Computed values

* Ba2AuAs in R-3m: WC volume 36.2 Å^3/atom
* thortveitite (Sc2Si2O7) in C2/m: MS1 volume 11.7 Å^3/atom; vs lab value: volume = 11.47 Å³/atom (diffraction)
* Bi2 Na1 in Fd-3m, #227: DFT-LDA volume 33.0 Å^3/atom
* Al4 Co1 Pt2 in R-3m, #166, biaxially strained by +1.2% in the (0001) plane: HSE06 hybrid DFT volume 14.7 Å^3/atom
* In3Ga5P2As6 in R3m, +0.8% biaxial strain in the (0001) plane: HSE06 hybrid DFT volume 24.6 Å^3/atom
* Mg1 Pt2 Sb2 Y1 in P-4m2, #115: DFT (PBEsol) volume 22.1 Å^3/atom
* wurtz-stannite copper zinc silicon sulfide, 10 GPa: r2SCAN meta-GGA volume 16.3 Å^3/atom; vs lab value: Cu2ZnSiS4 (Pmn21) at ambient pressure: volume = 18.26 Å³/atom (296 K, diffraction)
* Cs2 H6 Na1 Sc1 in Fm-3m, #225: DFT-LDA volume 16.5 Å^3/atom